Calculated properties

AgCu4Al2 (space group #139), (100) face, slab thickness = 4.5 Å by HISS => computed bandgap 0.0 eV
SrLiBiTe3 (space group P21/m) by HSE06 => computed bandgap 1.8 eV
VPtB (space group Cmcm), (001) surface, 10.2 Å film by r²SCAN => computed bandgap 0.0 eV
Co3Pd, (0001) film, about 8 Å thick, with Ni for the outermost Pd by HSE06 => computed bandgap 0.0 eV
MgZnIn, (11-20) slab, approximately 9 Å thick by vdW-DF3-opt1 => computed bandgap 0.0 eV
Mg3Y4Bi (space group #166), (11-20) face, slab thickness = 10.6 Å by r²SCAN => computed bandgap 0.0 eV
BePb3S4 (space group P-43m) by HSE06 (remark: doubtful) => computed bandgap 0.4 eV
Hf2Co3Ge (space group #194), (10-10) face, slab thickness = 8.6 Å by PBEsol => computed bandgap 0.0 eV
RhAuP2O8 (space group #12) by r²SCAN => computed bandgap 0.0 eV
bulk Janus 2H-MoSSe, two-dimensional crystal, layer count 4 by SCAN => computed bandgap 0.0 eV [lab value: MoSSe (P3m1): band gap = 1.96 eV (film, 1 layer, 13 K, scanning tunnelling spectroscopy)]
Co2AsTe2 (space group #194), two-dimensional crystal, number of layers: 1 by HSE06+D3(BJ) => computed bandgap 0.0 eV
scandium digermanide (space group #63), (100) face, slab thickness = 7.7 Å by LDA => computed bandgap 0.0 eV [lab value: bulk ScGe2 (Cmcm): band gap = 0 eV (a metal, no gap)]
Mg2Cd4Te3Se3 (space group #1) by r2SCAN0 => computed bandgap 2.8 eV
B4AsP3 (space group #215) by PBEsol => computed bandgap 1.0 eV
AgCu2Al (space group Pmmn) by r2SCAN+SOC => computed bandgap 0.0 eV
Hf4Sb2AsP (space group P-3m1) by r²SCAN => computed bandgap 0.0 eV